According to HSE06@PBE, the (11-20) surface of Ga2AlP3 (P3m1) (3.9 Å film) has an EA of 3.47 eV. At the AM05 level, the orthorhombic MgSiN2(100) surface (10.6 Å thick film) shows an EA of 2.28 eV. According to LDA, a sheet of SnPtSe4 (P21/m) (2 layers) has an EA of 4.92 eV. According to HSE06@PBE, the InAlPAs(11-20) surface (R3m, rhombohedral) (6.2 Å thick film) has an EA of 4.53 eV. At the r²SCAN level, the (010) surface of Cu2GeSe3 (Cc) (11.9 Å film) shows an EA of 4.59 eV. According to GGA-PBEsol, the CaTlScN2(11-20) surface (R3m, rhombohedral) (5.1 Å thick film) has an EA of 2.57 eV. At the rev-vdW-DF2 level, a freestanding sheet of PtSiSe2TeS (Cm, monoclinic) (2 ML) (remark: doubtful) shows an EA of 5.41 eV. At the GGA-PBE level, the YScInN3(010) surface (Imm2, orthorhombic) (4.7 Å thick film) shows an EA of 2.50 eV. Measurements on BiSeI (Pnma) find an electron affinity of 4.1 eV (film, UPS ionisation energy minus the measured optical gap). At the GGA-PBEsol level, the BiSeI(010) surface (Pnma, orthorhombic) (4.2 Å thick film) shows an EA of 3.98 eV. At the rev-vdW-DF2 level, a freestanding sheet of β-PbO (1 monolayer) shows an EA of 2.30 eV. Experimentally, CdTe (cubic, F-43m) has an electron affinity of 4.4 eV. According to revPBE+D3, the CdTe(110) surface (6.8 Å thick film) has an EA of 3.34 eV. In experiments on SnO (P4/nmm), the electron affinity is 3.8 eV (printed film about 4 nm thick, UPS). According to LDA, a sheet of α-SnO (P4/nmm) (2 layers) has an EA of 3.51 eV. According to r²SCAN+D3(BJ), a sheet of WMoS4 (Cm) (1 layer) has an EA of 4.17 eV. At the GGA-PBEsol level, the Ir2SbAsS2(001) surface (P21, monoclinic) (17.7 Å thick film) shows an EA of 4.58 eV. At the GGA-PBE level, the (10-10) surface of CsCdBr3 (P63/mmc) (20.5 Å film) shows an EA of 2.86 eV. At the GGA-PBEsol level, a (110) film of InAs (about 9 Å thick, with N for the outermost As) shows an EA of 4.69 eV. At the HSE level, a freestanding sheet of As2S3 shows an EA of 3.40 eV. According to GGA-PBE, the (11-20) surface of CdZnS2 (P3m1) (7.9 Å film) has an EA of 4.07 eV. According to HSE06@PBE, the Al2In2BP5(010) surface (Cm, monoclinic) (7.7 Å thick film) has an EA of 3.90 eV. At the GGA-PBEsol level, the CaV2O6(110) surface (C2/m, monoclinic) (10.3 Å thick film) shows an EA of 4.83 eV. In experiments on HfO2 (phase not stated), the electron affinity is 2.7 eV. According to r²SCAN, the t-HfO2(100) surface (5.4 Å thick film) has an EA of 1.84 eV. According to vdW-DF, the chalcopyrite AgGaS2(110) surface (8.2 Å thick film) has an EA of 4.19 eV. Measurements on SnSe2 (P-3m1) find an electron affinity of 5.18 eV (n-type). According to r²SCAN, a sheet of 1T-SnSe2 (P-3m1) (2 layers) has an EA of 5.32 eV. At the GGA-PBEsol level, the orthorhombic CsPbBr3(010) surface (6.8 Å thick film) shows an EA of 2.46 eV. When PbS (Fm-3m) is measured, the electron affinity is 4.6 eV (300 K). At the GGA-PBEsol level, the (001) surface of galena (PbS) (Fm-3m) (14.7 Å film) shows an EA of 3.65 eV. At the PBE0@PBE level, the GeSi3(11-20) surface (P3m1, trigonal) (9.6 Å film with H-terminated surfaces) shows an EA of 2.79 eV. At the GGA-PBE level, a freestanding sheet of Sb2Te3 shows an EA of 4.36 eV. At the LDA level, the vacancy-ordered double perovskite Cs2TeI6(111) surface (20.1 Å thick film) shows an EA of 4.58 eV. At the GGA-PBE level, the chalcopyrite LiInTe2(110) surface (11.5 Å thick film) shows an EA of 3.96 eV. According to HSE06@PBE, a sheet of HfZrSe4 (C2/m) (1 layer) has an EA of 4.68 eV. At the RPBE level, the (11-20) surface of In4AlAs5 (R3m) (4.3 Å film) shows an EA of 3.23 eV. At the GGA-PBEsol level, a film, in (0001) orientation, of Al2O3 (around 9 angstroms thick, outermost aluminum swapped out for scandium) shows an EA of 1.03 eV.